First-principles data

According to PBE, Hf2ZrGeSi2N8 (C2) (remark: doubtful: the cell and its end members may not have kept one structure) has a ΔE_mix vs. I212121 HfGeSiN4 and I212121 HfZrSiN4 of 26.97 meV per atom.

At the r²SCAN level, a neutral missing antimony atom in GeSb2Te4 (R-3m) (cell size N_atoms = 28) (remark: doubtful: the average over energy may be far from the value at the Fermi level itself, and can even change the other way) shows a DOS near E_F (about ±0.4 eV) of 0.458 states/eV per atom.

According to MACE-MPA-0 (machine-learned potential), Y2BiSb (P4/mmm) has an isotropic shear modulus μ (Hill approximation) of 32.94 GPa, an aggregate Young's modulus Y (VRH) of 82.38 GPa, a ΔE_mix vs. Fm-3m YBi and Fm-3m YSb of 5.776 meV per atom, a Poisson's ratio (Hill) of 0.251, a longitudinal wave speed c_L in a polycrystal of 3.813 km/s and a polycrystalline shear wave velocity of 2.200 km/s.

According to PBE, a substitutional germanium impurity at the silicon site in V6GaSi (Pm-3) (1 out of 4) has a lattice parameter a of 4.753 Å, an avg. dopant–NN distance (12 neighbors) of 2.683 Å and a ΔV_atom/V_atom of 0.542 %.

At the r²SCAN level, a neutral missing tantalum atom in BaTa3O6 (Cm) (30 atoms per supercell, pure elements as reference) (remark: doubtful: it includes the strain energy of another functional's geometry) shows an energy of formation of -0.1 eV.

According to PET-MAD-S 1.6 (machine-learned potential), a sheet of BAs (P63/mmc) (1 layer) (remark: doubtful: it includes the strain energy of another functional's geometry) has a formation enthalpy of 0.3 eV/atom.

According to r²SCAN, a substitutional germanium impurity at the silicon site in α-SrSi2 (1 out of 16) (remark: doubtful: it includes the strain energy of another functional's geometry) has a substitution energy E_sub of -0.1 eV.

As measured, Ag2Se (P212121) has a = 4.336, b = 7.072, c = 7.779 Å (powder, 300 K, synchrotron XRD, on the paper's own axes) and a density of 8.2 g/cm³ (orthorhombic). According to PBEsol, Ag2Se (P212121) has a lattice parameter a of 4.504 Å, a lattice parameter b of 6.917 Å, a length of lattice vector c of 7.338 Å, a crystal density of 8.563 g/cm^3, a nearest-neighbor distance averaged over all atoms of 2.618 Å and a minimum nearest-neighbour distance of 2.610 Å.

According to PBE, a neutral missing aluminum atom (site 6 of 6) in Ta2NbWAl12 (Pmmm) (cell size N_atoms = 32) has a DOS near E_F (about ±0.4 eV) of 0.247 states/eV per atom.

At the PBE level, AlB2P3 (Cmc21) shows a crystal density of 2.724 g/cm^3, a nearest-neighbor distance averaged over all atoms of 2.052 Å, a lattice parameter a of 10.32 Å, a lattice parameter b of 5.953 Å, a length of lattice vector c of 5.617 Å and an avg. distance from B to its 4 NNs of 2.004 Å.

At the PBEsol level, a neutral Hg-on-La antisite in LaHg2 (P6/mmm) (36-atom cell, Hg-rich) shows an energy of formation of -0.1 eV.

According to PBE, the (110) face of WGe2 (I4/mmm) (9.5 Å thick film) has an electron work function of 4.4 eV.